Simulation summary

DFT-PBEsol run on γ-TiH (space group P42/mmc, No. 131), -2.4% biaxial strain in the (001) plane finished: wavenumber of the lowest-lying optical phonon at the Brillouin zone centre (negative if imaginary) = 194.0 cm-1
DFT-PBE run on ordered Mg0.75Zn0.25O (space group Imm2, No. 44), +2% uniaxial strain along [100], other dimensions held finished: static k value = 10
DFT-PBEsol run on Sc2GaN3 (space group P-3m1, No. 164), +2.4% biaxial strain in the (0001) plane finished: average volume per atom = 11 Å^3/atom
DFT-r2SCAN run on YScInN3 (space group I4mm, No. 107), +2% biaxial strain in the (100) plane (remark: doubtful) finished: electron effective mass m* = 0.34 m₀
PET-OMat-S (machine-learned potential) run on Ag4CuNiSn2 (space group Pm, No. 6), +2.4% biaxial strain in the (100) plane finished: average volume per atom = 18 Å^3/atom
GW (G0W0@PBE) run on rhombohedral GeSe, +2% biaxial strain in the (0001) plane, other dimensions held finished: calculated minimum direct energy gap = 0.314 eV [measured: unstrained GeSe (orthorhombic layered, Pnma): smallest direct gap = 1.21 eV (300 K, photoreflectance)]
DFT-HSE06 run on CdHF (space group F-43m) finished: calculated minimum direct energy gap = 3.622 eV
optB86b-vdW run on ordered MgS0.4Se0.6 (space group I-4m2, No. 119) finished: average volume per atom = 25 Å^3/atom
DFT-PBEsol run on ordered Cd0.2Zn0.8S (space group P3m1, No. 156), -1% biaxial strain in the (0001) plane finished: calculated minimum direct energy gap = 1.358 eV [measured: Cd0.2Zn0.8S (alloy, F-43m): band gap = 3.25 eV (film, 190 nm, optical absorption)]
Stillinger-Weber (force field) run on Zn3S2Se (space group Imm2, No. 44) finished: bulk modulus B_0 = 82 GPa
DFT-PBE run on LaRhIn (space group P-62m, No. 189) finished: enthalpy of formation = -0.7 eV/atom
DFT-PBE run on Y6ScInN8 (space group C2/m) finished: average volume per atom = 14 Å^3/atom
DFT-PBEsol run on RbKAu2 (space group Fm-3m), at 2 GPa finished: average volume per atom = 28 Å^3/atom
PBE+D3(BJ) run on InTe (space group Fm-3m, No. 225), -3.6% biaxial strain in the (001) plane (remark: doubtful) finished: average band velocity magnitude at E_F = 11.08 10⁵ m/s
DFT-r2SCAN run on MnRu2Co (space group P3m1, No. 156) (remark: doubtful: it includes the strain energy of another functional's geometry) finished: enthalpy of formation = 0.2 eV/atom
DFT-PBE run on KLi2AuO2 (space group I4mm, No. 107) finished: electron effective mass m* = 1.14 m₀
MACE-MPA-0 (machine-learned potential) run on Ta2NbAsO10 (space group Pm), at 5 GPa finished: average volume per atom = 13 Å^3/atom
HSE06@PBE run on PbPSe3, sheet finished: calculated band-gap energy = 2.1 eV
DFT-PBEsol run on HfNbN2 (space group P4/mmm, No. 123) finished: electronic density of states near the Fermi level (within about 0.2 eV) = 0.420 states/eV per atom, average band velocity magnitude at E_F = 8.709 10⁵ m/s
DFT-r2SCAN run on Sr2ZrSnO6 (space group P4/mmm, No. 123) (remark: doubtful) finished: directional harmonic mean hole mass ⟨1/m_h*⟩⁻¹ = 1.367 m₀
DFT-PBEsol run on LaScMn2O6 (space group P-3m1, No. 164) finished: maximum local spin moment = 3.622 Bohr magnetons
GLLB-SC run on PbCd5S2Se4 (space group Cm), +0.75% uniaxial strain along [010] finished: electron effective mass m* = 0.23 m₀
DFT-PBE run on YScAlN3 (space group P3m1, No. 156) finished: average volume per atom = 12 Å^3/atom
DFT-PBE run on bcc Fe (space group Im-3m) finished: average volume per atom = 12 Å^3/atom [measured: volume = 11.70 Å³/atom (8 K, diffraction)]